DFT results

With MACE-MPA-0 (machine-learned potential), we obtain for SnSiS4 [Fmm2, #42] (remark: without LO-TO splitting) a highest phonon wavenumber at q = 0 (without LO–TO splitting) of 474 cm⁻¹.
With PET-MAD-S 1.6 (machine-learned potential), we obtain for Al3GaO6 [Cm, #8] (-4.5% biaxial (010) strain at constant perpendicular cell length) (remark: without LO-TO splitting) a highest phonon wavenumber at q = 0 (without LO–TO splitting) of 922 cm⁻¹.
With PET-OMat-S (machine-learned potential), we obtain for WC-type niobium(III) nitride [P-6m2, #187] (remark: without LO-TO splitting) a highest phonon wavenumber at q = 0 (without LO–TO splitting) of 531 cm⁻¹.
With PET-OMAD-S (machine-learned potential), we obtain for zinc blende aluminum monophosphide [F-43m, #216] (applied [110]–[001] shear of +3.38%) (remark: without LO-TO splitting) a highest phonon wavenumber at q = 0 (without LO–TO splitting) of 435 cm⁻¹. In experiments on unstrained AlP (zincblende, F-43m), the zone-centre TO phonon is 54.5 meV.
With DFT (PBEsol), we obtain for elemental silicon-III (remark: without LO-TO splitting) a highest phonon wavenumber at q = 0 (without LO–TO splitting) of 458 cm⁻¹. Experiment gives Si (diamond cubic, Fd-3m) a highest zone-centre phonon of 520.4 cm⁻¹ (Raman spectroscopy).
With MACE-MPA-0 (machine-learned potential), we obtain for HfPtSi [F-43m] (remark: without LO-TO splitting) a highest phonon wavenumber at q = 0 (without LO–TO splitting) of 274 cm⁻¹.
Calculations on a free-standing 2D crystal of molybdenum(IV) selenide (MoSe2) (isotropic in-plane strain of -0.5%) with DFT (PBEsol) (remark: without LO-TO splitting) yield a highest phonon wavenumber at q = 0 (without LO–TO splitting) of 356 cm⁻¹.
With PET-OMat-S (machine-learned potential), we obtain for CoCuSnBi [P3m1, #156] (remark: without LO-TO splitting) a highest phonon wavenumber at q = 0 (without LO–TO splitting) of 211 cm⁻¹.
With DFT-LDA, we obtain for gallium monophosphide (GaP) (using the AlP cell parameters) (remark: without LO-TO splitting) a highest phonon wavenumber at q = 0 (without LO–TO splitting) of 352 cm⁻¹. Experiment gives unstrained GaP (F-43m) a highest zone-centre phonon of 364.8 cm⁻¹ (far-infrared ellipsometry).
Calculations on Al5PAs4 [I-4] (-1.5% biaxial strain in the (001) plane) with DFT (PBE) (remark: without LO-TO splitting) yield a highest phonon wavenumber at q = 0 (without LO–TO splitting) of 407 cm⁻¹.
Calculations on HfZrCN [P4/mmm] with DFT (PBE) (remark: without LO-TO splitting) yield a highest phonon wavenumber at q = 0 (without LO–TO splitting) of 539 cm⁻¹.
Calculations on TiSi2C3 [P6_3mc, #186] with DFT (PBE) (remark: without LO-TO splitting) yield a highest phonon wavenumber at q = 0 (without LO–TO splitting) of 840 cm⁻¹.
Calculations on TiWN [Cmmm, #65] with PET-OMat-S (machine-learned potential) (remark: without LO-TO splitting) yield a highest phonon wavenumber at q = 0 (without LO–TO splitting) of 711 cm⁻¹.
Calculations on CuSnP2 [I-42d, #122] with DFT (PBE) (remark: without LO-TO splitting) yield a highest phonon wavenumber at q = 0 (without LO–TO splitting) of 317 cm⁻¹.
With DFT-LDA, we obtain for plumbous bromide (PbBr2) [Cmce, #64] (remark: without LO-TO splitting) a highest phonon wavenumber at q = 0 (without LO–TO splitting) of 155 cm⁻¹.
Calculations on orthorhombic lanthanum scandium oxide [Pnma, #62] (uniaxial strain ε = +4.5% along [100]) with DFT (PBEsol) (remark: without LO-TO splitting) yield a highest phonon wavenumber at q = 0 (without LO–TO splitting) of 640 cm⁻¹.
Calculations on Cd2SeTe [R3m, #160] with DFT (PBEsol) (remark: without LO-TO splitting) yield a highest phonon wavenumber at q = 0 (without LO–TO splitting) of 176 cm⁻¹.
Calculations on ZnIn2Se4 [I-4] (-1% biaxial strain in the (001) plane) with PET-OMAD-S (machine-learned potential) (remark: without LO-TO splitting) yield a highest phonon wavenumber at q = 0 (without LO–TO splitting) of 217 cm⁻¹.
With DFT (PBE), we obtain for Sn3S2Te [P-3m1, #164] (remark: without LO-TO splitting) a highest phonon wavenumber at q = 0 (without LO–TO splitting) of 210 cm⁻¹.
With PET-OMat-S (machine-learned potential), we obtain for InB3N2As2 [R3m, #160] (remark: without LO-TO splitting) a highest phonon wavenumber at q = 0 (without LO–TO splitting) of 1153 cm⁻¹.
With DFT (PBEsol), we obtain for diberyllium carbide (Be2C) [Fm-3m, #225] (uniaxial strain ε = +1.5% along [110]) (remark: without LO-TO splitting) a highest phonon wavenumber at q = 0 (without LO–TO splitting) of 711 cm⁻¹.
Calculations on Cd3P2 [P-3m1] with DFT (PBEsol) (remark: without LO-TO splitting) yield a highest phonon wavenumber at q = 0 (without LO–TO splitting) of 236 cm⁻¹.
Calculations on CdHgZnTe3 [P3m1] with Stillinger-Weber (force field) (remark: without LO-TO splitting) yield a highest phonon wavenumber at q = 0 (without LO–TO splitting) of 263 cm⁻¹.
Calculations on AlIn3O6 [R3, #146] with SevenNet-l3i5 (machine-learned potential) (remark: without LO-TO splitting) yield a highest phonon wavenumber at q = 0 (without LO–TO splitting) of 614 cm⁻¹.
Calculations on γ-phosphorus(V) nitride (at 6 GPa) with DFT (PBEsol) (remark: without LO-TO splitting) yield a highest phonon wavenumber at q = 0 (without LO–TO splitting) of 1164 cm⁻¹.
Calculations on CoCuAl [Pmmm, #47] with EAM (force field) (remark: without LO-TO splitting) yield a highest phonon wavenumber at q = 0 (without LO–TO splitting) of 351 cm⁻¹.
With PET-MAD-S 1.6 (machine-learned potential), we obtain for In2NAs [R3m, #160] (remark: without LO-TO splitting) a highest phonon wavenumber at q = 0 (without LO–TO splitting) of 501 cm⁻¹.
With PET-OMat-S (machine-learned potential), we obtain for Ca2FeNiO6 [P4/mmm, #123] (remark: without LO-TO splitting) a highest phonon wavenumber at q = 0 (without LO–TO splitting) of 614 cm⁻¹.
Calculations on Ca2SnTiO6 [P4/mmm, #123] with AM05 (remark: without LO-TO splitting) yield a highest phonon wavenumber at q = 0 (without LO–TO splitting) of 806 cm⁻¹.
With DFT-LDA, we obtain for RuAl [P213] (on the lattice of RuSi) (remark: without LO-TO splitting) a highest phonon wavenumber at q = 0 (without LO–TO splitting) of 450 cm⁻¹.
With DFT (PBEsol), we obtain for GaBN2 [R3m, #160] (at 10 GPa) (remark: without LO-TO splitting) a highest phonon wavenumber at q = 0 (without LO–TO splitting) of 1106 cm⁻¹.
Calculations on WMo7N8 [Cm, #8] with MACE-MPA-0 (machine-learned potential) (remark: doubtful; without LO-TO splitting) yield a highest phonon wavenumber at q = 0 (without LO–TO splitting) of 660 cm⁻¹.